Computed values

monoclinic W2MoS3Se3 (Cm), ε_biax = -0.8% in the (001) plane by GFN1-xTB (tight binding) → V/N 18 Å³ per atom
orthorhombic Cs2MnTe2 (Ibam), -1.5% [010] uniaxial strain by GGA-PBEsol → V/N 42 Å³ per atom; vs observed: unstrained Cs2MnTe2 (Ibam): volume 43.20 Å³/atom (diffraction)
VNbO4 (P-4m2) by MACE-MPA-0 (machine-learned potential) → V/N 10 Å³ per atom
trigonal WMoN2 (P-3m1), ε_biax = -2% in the (11-20) plane by SevenNet-0 (machine-learned potential) → V/N 10 Å³ per atom
monoclinic SbBO3 (P2_1/m) by GGA-PBE → V/N 15 Å³ per atom
tetragonal Fe3Pt2Co3 (P-4m2), ε_biax = -1% in the (001) plane by PET-OMat-S (machine-learned potential) → V/N 12 Å³ per atom
Th2Sb2SeO (P21/m), at 3 GPa by PET-OMat-S (machine-learned potential) → V/N 25 Å³ per atom
TlAlF4 (P4/mmm) by GGA-PBEsol → V/N 14 Å³ per atom; vs observed: volume 14.36 Å³/atom (diffraction)